compound & symmetry & case & method & remark & result & measured \\
\hline
LiCo2Si & Fm-3m & at the lattice parameters of LiRh2Si & PBEsol & without LO-TO splitting & top optical phonon 446 cm-1 & - \\
GeBi2Te4 & R-3m & -3.6% strain along [1-100], no Poisson relaxation & GFN1-xTB (tight binding) & without LO-TO splitting & top optical phonon 184 cm-1 & unstrained GeBi2Te4 (R-3m): highest zone-centre phonon 152 cm⁻¹ (single crystal, 300 K, Raman scattering) \\
LaBiO2I2 & P4mm & - & rVV10 & - & bulk modulus 35 GPa & - \\
LaYCdZn & P4mm & - & PBEsol & - & volume 25.0 Å³/atom & - \\
BaSrCu3O5 & Amm2 & -1% biaxial strain in the (001) plane & PBEsol & - & lowest optical phonon at the zone centre (negative if imaginary) 53.39 cm⁻¹ & - \\
Sc4ZrCu & P4/mmm & - & r2SCAN & - & calculated band gap 0.00 eV & - \\
Rb3NaCuI5 & Imm2 & - & PBEsol & - & volume 37.7 Å³/atom & - \\
NbRhSi & F-43m & - & PBEsol & without LO-TO splitting & top optical phonon 294 cm-1 & - \\
LaH2I & P-3m1 & - & rVV10 & - & bulk modulus 35 GPa & - \\
Ag3SO4F & P-43m & - & SevenNet-l3i5 (machine-learned potential) & - & volume 14.6 Å³/atom & - \\
Y2PtAg & Fm-3m & - & HSE06 & without LO-TO splitting & top optical phonon 171 cm-1 & - \\
MgMn2Hg2Te5 & Imm2 & - & PBEsol & not the ground state; without LO-TO splitting & top optical phonon 264 cm-1 & - \\